TaCo₂B₂ [No. 139]; SevenNet-l3i5 (machine-learned potential); VRH shear modulus G: 106.8 GPa; isotropic Young's modulus in the Voigt–Reuss–Hill (VRH) scheme: 286.0 GPa; elastic modulus C11: 404.3 GPa; elastic modulus C12: 247.8 GPa; elastic modulus C13: 229.7 GPa; elastic modulus C33: 433.5 GPa
YNb₂Ni₂ [No. 139]; HSE; density of states within about 0.2 eV of the Fermi energy: 1.042 states/eV per atom
BaCu₂As₂ [No. 123]; r²SCAN; ρ(300 K): 26 uOhm cm
BaAg₂TiF₈ [No. 10], (100) in-plane biaxial strain of +1.5%; DFT-LDA; calculated bandgap energy: 2.0 eV
corundum-type gallium(III) oxide, (101̄0) in-plane biaxial strain of -3.6%; r²SCAN+D3(BJ)-ATM; ε∞ (isotropic average): 3.936; long-wavelength refractive index n∞ averaged over polarisation directions: 1.984; vs lab value: Ga2O3 (R-3c): refractive index 2.01 (film, 269 nm, at 633 nm, spectroscopic ellipsometry); unstrained Ga2O3 (α, corundum, R-3c): electronic permittivity 3.69
BeZnS₂ [No. 26]; PET-MAD-S 1.6 (machine-learned potential) (remark: without LO-TO splitting); ω_max(Γ): 587 cm^-1
Al₃As₂Sb [No. 186]; r²SCAN (remark: without LO-TO splitting); ω_max(Γ): 383 cm^-1
YAl3O6 [R3], +1.5% uniaxial strain along [0001]; r²SCAN; average lateral strain: -0.253 %
ordered In₀.₂Ga₀.₂Al₀.₆P [No. 44]; rMS-RPBEl (remark: doubtful: it includes the strain energy of another functional's geometry); formation energy per atom: -0.5 eV/atom
C₂Cl₄S₂ [No. 14], under an applied pressure of 3 GPa; GW (G0W0 from HSE06); calculated bandgap energy: 5.4 eV
Ta₃W₂Mo [No. 10]; EAM (force field); incompressibility: 239 GPa
ordered Hf₀.₅Zr₀.₅O₂ [No. 115], periodic 1/1 multilayer; HSE; calculated bandgap energy: 5.9 eV
zinc blende ZnSe [No. 216], -1.5% axial strain in the [111] direction; r²SCAN; lattice constant a: 5.651 Å; volumetric mass density: 5.316 g/cm3; avg. NN distance rNN: 2.437 Å; min. Zn–1NN distance: 2.437 Å; largest Zn–ligand distance in the first coordination shell: 2.450 Å; average lateral strain: 0.367 %; vs lab value: unstrained ZnSe (F-43m): a = 5.67 Å (298 K); unstrained ZnSe (cubic, F-43m): density 5.3 g/cm³
ordered Sr₁.₅Ca₀.₅AuSb [No. 115]; r²SCAN; formation energy per atom: -1.1 eV/atom
TiZr3SSe7 [P3m1], +1% biaxial strain in the (0001) plane; r²SCAN+D3(BJ); volume per atom: 25 Å3/atom
SrAuAs [No. 194]; MS-B86bl; volume per atom: 25 Å3/atom
Sr2Cu2CoO2S2 [I4/mmm]; vdW-DF; net magnetization: 0.2 μB per atom
Nb₂Pt [No. 140], (001) in-plane biaxial strain of -0.8%; GGA-PBEsol (remark: without LO-TO splitting); ω_max(Γ): 266 cm^-1
Ir₃S₈ [No. 148]; r²SCAN; volume per atom: 17 Å3/atom
AlVO4 [Cmcm]; PBEsol+DMFT; calculated bandgap energy: 3.7 eV
Mg3CdS4 [P-4m2]; SG4; calculated bandgap energy: 2.5 eV
Ta₂Au [No. 69]; r²SCAN; volume per atom: 18 Å3/atom
Sr₂AgSn₃ [No. 8]; HSE; formation energy per atom: -0.5 eV/atom
ZrCo₂P₂ [No. 164], +1% axial strain in the [112̄0] direction; r²SCAN; lattice constant a: 3.644 Å; lattice parameter c: 6.031 Å; volumetric mass density: 6.447 g/cm3; avg. NN distance rNN: 2.273 Å; min. Co–1NN distance: 2.173 Å; largest Co–ligand distance in the first coordination shell: 2.187 Å